Computed values

crystal & space group & system & method & remark & result & lab value \\
\hline
L12 Ti3Al & Pm-3m & - & revTPSS & - & computed E$_g$ 0.00 eV & Ti3Al (P63/mmc): band gap = 0 eV (metallic, no gap) \\
Pt3Rh & Pm-3m & at 6 GPa & r2SCAN & - & lowest ω$_{opt}$(Γ) (< 0 if imaginary) 132.8 1/cm & - \\
MoPt$_2$Au$_2$ & P-3m1 & under uniaxial strain of +1% in the [1-100] direction & PBEsol & - & density of states within about 0.2 eV of the Fermi energy 0.864 states/eV per atom; energy relative to the unstrained structure 0.709 meV/atom; uniaxial stress (tension positive) 1.273 GPa & - \\
Ta$_2$RhAl$_3$ & P6$_3$/mmc & - & HSE06 & - & density of states within about 0.4 eV of the Fermi energy 0.433 states/eV per atom; isotropic shear modulus μ (Hill approximation) 115.8 GPa; Hill-averaged Young's modulus 289.0 GPa; elastic modulus C$_{11}$ 326.8 GPa; elastic modulus C$_{12}$ 105.5 GPa; elastic modulus C$_{13}$ 124.4 GPa & - \\
wurtzite LiF & - & - & PBEsol & without LO-TO splitting & highest-frequency Γ mode without LO–TO splitting 530 1/cm & LiF (Fm-3m): highest zone-centre phonon = 305.2 cm⁻¹ \\
MnPt2Ni9 & P-3m1 & - & LDA (VWN) & - & total magnetic moment per atom 0.77 Bohr magnetons per atom & - \\
MgCu$_2$HfTe$_4$ & I-42m & - & PBE0 & - & computed E$_g$ 2.44 eV & - \\
La$_2$CuC & Immm & - & PBEsol & - & lowest ω$_{opt}$(Γ) (< 0 if imaginary) 62.19 1/cm; EPC constant λ 0.573; electronic mean free path ℓ at room temperature 3.836 nm & - \\
CdGa$_2$SiN$_4$ & I-42m & pressurized to 10 GPa & DD-RSH-CAM & - & computed E$_g$ 3.63 eV & - \\
Cu$_2$Al$_3$ & P-3m1 & - & optPBE-vdW & - & E$_f$ -0.16 eV atom⁻¹ & - \\
TaNbMo8 & P-1 & - & BLYP & doubtful: it includes the strain energy of another functional's geometry & ΔH$_{mix}$ relative to TaMo$_4$ (I4/m) and NbMo$_4$ (I4/m) 0.087 meV/atom & - \\
PdNi$_2$Ga & P4/mmm & (110)-plane biaxial strain: -1.6% & AM05 & - & density of states within about 0.2 eV of the Fermi energy 0.969 states/eV per atom; mean Fermi velocity ⟨v$_F$⟩ 2.522 10⁵ m/s; spin polarization near E$_F$ -32.79 %; largest local spin magnetic moment μ$_{spin}$ 0.293 μB; energy relative to the unstrained structure 7.098 meV/atom; average in-plane normal stress (+ tensile, − compressive) -5.568 GPa & - \\
CaAuAs & Amm2 & - & r2SCAN & - & volume per atom 22.7 A^3/atom & - \\
NaLi$_3$Cl$_2$I$_2$ & C2 & - & r²SCAN+D3(BJ) & doubtful & hole effective mass (harmonic mean over directions) 4.842 m_0 & - \\
Ti5Sn & Cmmm & - & r²SCAN+SOC & - & density of states within about 0.2 eV of the Fermi energy 1.073 states/eV per atom & - \\
ScNiZn4 & P-6m2 & - & HSE12s & - & density of states within about 0.2 eV of the Fermi energy 0.355 states/eV per atom & - \\
GaNbO$_4$ & F-43m & - & WC & - & computed smallest direct gap 5.162 eV & - \\
Zr$_2$SnPtS$_8$ & P3m1 & cell parameters taken from Zr$_2$SnPtSe$_8$ & r²SCAN+D3(BJ) & - & nearest-neighbor distance averaged over all atoms 2.559 Å; avg. NN distance at the S site (3 neighbors) 2.559 Å & - \\
TiSTe & P-6m2 & - & r²SCAN+D3(BJ) & - & ρ 5.022 g/cm³; nearest-neighbor distance averaged over all atoms 2.615 Å; a 3.494 Å; c-axis lattice parameter 12.98 Å; avg. NN distance at the Ti site (6 neighbors) 2.615 Å & - \\
Sc4InSiC2 & P-6m2 & - & HSE06 & - & computed E$_g$ 0.00 eV & - \\
RbHgBiBr$_3$Cl$_3$ & P1 & - & r2SCAN & - & a 7.147 Å; lattice parameter b 7.253 Å; ρ 4.204 g/cm³ & - \\
IrTaO4 & I41md & - & r2SCAN & - & ρ 10.66 g/cm³; nearest-neighbor distance averaged over all atoms 1.970 Å; a 6.756 Å; c-axis lattice parameter 5.970 Å; avg. NN distance at the Ir site (6 neighbors) 2.041 Å & - \\
Ti$_2$VW & Fm-3m & - & optPBE-vdW & - & density of states within about 0.2 eV of the Fermi energy 1.604 states/eV per atom; mean Fermi velocity ⟨v$_F$⟩ 3.085 10⁵ m/s; spin polarization near E$_F$ -13.71 %; largest local spin magnetic moment μ$_{spin}$ 1.548 μB & - \\
SiC & P-6m2 & pressurized to 2 GPa & r²SCAN0 & - & computed E$_g$ 3.20 eV & SiC (phase not stated) at ambient pressure: band gap = 3.2 eV \\